1. tetragonal Al2 Nb1 (I4/mmm), at 6 GPa: DFT (PBEsol) cell length a 3.048 Å, c-axis lattice parameter 9.984 Å, ρ 5.259 g cm⁻³, mean NN distance 2.691 Å, distance from niobium to the closest atom in its first coordination shell 2.755 Å, largest Nb–ligand distance in the first coordination shell 3.275 Å
2. orthorhombic Fe4 V8 Y1 (Fmmm): DFT (PBE) cell length a 4.881 Å, lattice constant b 12.10 Å, c-axis lattice parameter 12.15 Å
3. Pr2O3 (P-3m1): DFT (PBEsol) cell length a 3.780 Å, c-axis lattice parameter 5.858 Å, ρ 7.554 g cm⁻³, mean NN distance 2.342 Å; vs experiment: a = 3.86, c = 6.018 Å (La2O3 type), density = 7.07 g/cm³ (hexagonal, printed as relative density)
4. trigonal Lu1 O6 Sc1 Y2 (P3m1), +0.75% biaxial strain in the (0001) plane: DFT (PBE) cell length a 3.611 Å, c-axis lattice parameter 11.48 Å, ρ 6.324 g cm⁻³, mean NN distance 2.224 Å, distance from yttrium to the closest atom in its first coordination shell 2.167 Å, largest Y–ligand distance in the first coordination shell 2.599 Å
5. rhombohedral ordered GaAs0.4Sb0.6 (R3m), +1.5% uniaxial strain along [0001]: DFT (PBE) cell length a 4.261 Å, c-axis lattice parameter 52.98 Å, ρ 5.166 g cm⁻³, mean NN distance 2.588 Å, distance from arsenic to the closest atom in its first coordination shell 2.503 Å, largest As–ligand distance in the first coordination shell 2.579 Å
6. monoclinic Ge1 Ni1 Si1 Ti1 (Pm): DFT (PBEsol) cell length a 5.941 Å, lattice constant b 2.884 Å, c-axis lattice parameter 6.503 Å, ρ 6.180 g cm⁻³, mean NN distance 2.412 Å, cell angle beta (conventional cell) 91.43 °
7. orthorhombic Pt1 Si1 Ti1 (Pnma): DFT (PBE) cell length a 6.373 Å, lattice constant b 3.816 Å, c-axis lattice parameter 7.397 Å, ρ 10.01 g cm⁻³, mean NN distance 2.485 Å, distance from titanium to the closest atom in its first coordination shell 2.649 Å; vs experiment: a = 6.335, b = 3.801, c = 7.336 Å (powder XRD, on the paper's own axes)
8. calcite-type InBO3 (R-3c): DFT (PBE) cell length a 4.896 Å, c-axis lattice parameter 15.74 Å, ρ 5.294 g cm⁻³, mean NN distance 1.550 Å; vs experiment: a = 4.822, c = 15.438 Å (296 K, diffraction)
9. orthorhombic Pd1 Pt1 Si2 (Pmn2_1): DFT (LDA) cell length a 3.527 Å, lattice constant b 5.542 Å, c-axis lattice parameter 5.956 Å, ρ 10.20 g cm⁻³, mean NN distance 2.415 Å, distance from palladium to the closest atom in its first coordination shell 2.408 Å
10. rhombohedral ordered Ge2.5Si0.5N4 (R-3m): DFT (r2SCAN) cell length a 5.760 Å, c-axis lattice parameter 14.09 Å, ρ 6.193 g cm⁻³, mean NN distance 1.906 Å, distance from germanium to the closest atom in its first coordination shell 1.870 Å, largest Ge–ligand distance in the first coordination shell 1.988 Å
11. WMoSe4, sheet: DFT (LDA) cell length a 3.244 Å, lattice constant b 5.619 Å, mean NN distance 2.501 Å, distance between the outermost atomic planes 3.317 Å
12. CdI2-type SnSe2, at 1 GPa: PBE+D3(BJ) cell length a 3.827 Å, c-axis lattice parameter 5.871 Å, ρ 6.169 g cm⁻³, mean NN distance 2.724 Å, distance from selenium to the closest atom in its first coordination shell 2.724 Å, largest Se–ligand distance in the first coordination shell 2.724 Å; vs experiment: SnSe2 (CdI2 type (C6), P-3m1) at ambient pressure: a = 3.811 Å; SnSe2 (trigonal, P-3m1) at ambient pressure: density = 6.01 g/cm³
13. Cd2ZnTe3 (Cmc21), +2% biaxial strain in the (010) plane: DFT (PBEsol) cell length a 4.557 Å, lattice constant b 22.91 Å, c-axis lattice parameter 7.513 Å, ρ 5.698 g cm⁻³, mean NN distance 2.708 Å, distance from zinc to the closest atom in its first coordination shell 2.630 Å
14. KMn2Nb3O10 (P4/mmm): PBE+U cell length a 3.947 Å, c-axis lattice parameter 15.10 Å
15. tetragonal C2 Hf2 N3 Ti3 (I4/mmm), +2.4% biaxial strain in the (001) plane: DFT (PBE) cell length a 3.231 Å, c-axis lattice parameter 21.68 Å, ρ 8.314 g cm⁻³, mean NN distance 2.109 Å, distance from carbon to the closest atom in its first coordination shell 2.141 Å, largest C–ligand distance in the first coordination shell 2.364 Å
16. monoclinic Nb1 O5 Ta1 (P2_1/m): DFT (PBEsol) cell length a 3.832 Å, lattice constant b 7.691 Å, c-axis lattice parameter 6.752 Å, ρ 6.132 g cm⁻³, mean NN distance 1.919 Å, cell angle beta (conventional cell) 105.6 °
17. Mg4MnO5 (I4/mmm): DFT (PBEsol) cell length a 2.995 Å, c-axis lattice parameter 21.40 Å, ρ 4.018 g cm⁻³, mean NN distance 2.103 Å, distance from manganese to the closest atom in its first coordination shell 2.117 Å, largest Mn–ligand distance in the first coordination shell 2.212 Å
18. monoclinic Bi1 Ni2 O6 Sc1 (C2): PBE+U cell length a 9.881 Å, lattice constant b 5.466 Å, c-axis lattice parameter 9.238 Å, cell angle beta (conventional cell) 113.8 °
19. trigonal Al4 C1 Hf8 N3 (P-3m1): DFT (PBEsol) cell length a 3.186 Å, c-axis lattice parameter 28.41 Å, ρ 10.57 g cm⁻³, mean NN distance 2.404 Å, distance from hafnium to the closest atom in its first coordination shell 2.222 Å, largest Hf–ligand distance in the first coordination shell 2.232 Å
20. orthorhombic Ag2 S1 (Cmcm), -2.4% biaxial strain in the (001) plane: DFT (PBEsol) cell length a 4.540 Å, lattice constant b 6.779 Å, c-axis lattice parameter 7.502 Å, ρ 7.128 g cm⁻³, mean NN distance 2.406 Å, distance from sulfur to the closest atom in its first coordination shell 2.401 Å; vs experiment: unstrained Ag2 S1 (acanthite, P21/c): density = 7.3 g/cm³ (specific gravity)
21. hexagonal Fe1 N1 Na1 (P6_3mc): DFT (PBE) cell length a 3.008 Å, c-axis lattice parameter 9.872 Å, ρ 3.985 g cm⁻³, mean NN distance 2.067 Å, distance from iron to the closest atom in its first coordination shell 1.797 Å, largest Fe–ligand distance in the first coordination shell 1.797 Å
22. rhombohedral C1 N1 Ti1 W1 (R3m): DFT (PBEsol) cell length a 3.028 Å, c-axis lattice parameter 14.96 Å, ρ 10.81 g cm⁻³, mean NN distance 2.116 Å
23. demicheleite-(Br) (BiSBr) (Pnma): PBE+D3(BJ) cell length a 8.156 Å, lattice constant b 4.054 Å, c-axis lattice parameter 9.717 Å, ρ 6.635 g cm⁻³, mean NN distance 2.768 Å, distance from bismuth to the closest atom in its first coordination shell 2.629 Å; vs experiment: a = 8.02, b = 4.01, c = 9.7 Å (diffraction, on the paper's own axes), density = 6.83 g/cm³ (298 K, X-ray)
24. cubic As1 Br6 Cs2 Cu1 (Fm-3m): DFT (PBE) cell length a 10.82 Å, ρ 4.628 g cm⁻³, mean NN distance 2.922 Å
25. hexagonal Al5 Mo1 (P6_322): DFT (r2SCAN) cell length a 4.869 Å, c-axis lattice parameter 8.824 Å, ρ 4.231 g cm⁻³, mean NN distance 2.736 Å; vs experiment: a = 4.912, c = 8.86 Å (diffraction); Al5 Mo1 (phase not stated): density = 3.981 g/cm³ (X-ray)
26. monoclinic Co1 Ir1 Mn2 (C2/m): DFT (PBEsol) (remark: not the ground state) cell length a 8.337 Å, lattice constant b 2.560 Å, c-axis lattice parameter 4.324 Å, ρ 13.21 g cm⁻³, mean NN distance 2.443 Å, cell angle beta (conventional cell) 100.3 °
27. CaInNH2 (P-6m2), at 3 GPa: rev-vdW-DF2 cell length a 3.496 Å, c-axis lattice parameter 8.204 Å, ρ 3.269 g cm⁻³, mean NN distance 2.163 Å, distance from calcium to the closest atom in its first coordination shell 2.307 Å, largest Ca–ligand distance in the first coordination shell 2.307 Å
28. Ba5V2BiO10 (Cm): PBE+U cell length a 7.992 Å, lattice constant b 8.081 Å, c-axis lattice parameter 10.24 Å, cell angle beta (conventional cell) 112.8 °
29. hexagonal C1 F1 K1 O3 Sr1 (P-6m2), +0.75% uniaxial strain along [0001]: DFT (PBEsol) cell length a 5.232 Å, c-axis lattice parameter 4.730 Å, ρ 3.047 g cm⁻³, mean NN distance 1.835 Å, distance from oxygen to the closest atom in its first coordination shell 1.298 Å, largest O–ligand distance in the first coordination shell 1.298 Å; vs experiment: unstrained C1 F1 K1 O3 Sr1 (P-6m2): a = 5.26, c = 4.696 Å
30. trigonal Nb1 S7 Se1 W3 (P3m1): r2SCAN+D3(BJ) cell length a 3.223 Å, c-axis lattice parameter 24.78 Å, ρ 7.058 g cm⁻³, mean NN distance 2.431 Å, distance from sulfur to the closest atom in its first coordination shell 2.407 Å, largest S–ligand distance in the first coordination shell 2.446 Å
31. Zn5Se2Te3 (I-4m2), +1.5% uniaxial strain along [001]: DFT (PBE) cell length a 4.234 Å, c-axis lattice parameter 30.35 Å, ρ 5.295 g cm⁻³, mean NN distance 2.582 Å, distance from selenium to the closest atom in its first coordination shell 2.533 Å, largest Se–ligand distance in the first coordination shell 2.534 Å
32. AgNiAl2 (Pmm2), at 16 GPa: DFT (r2SCAN) cell length a 2.730 Å, lattice constant b 3.952 Å, c-axis lattice parameter 4.780 Å, ρ 7.099 g cm⁻³, mean NN distance 2.506 Å, average distance from the Al site to its 12 nearest neighbors 2.640 Å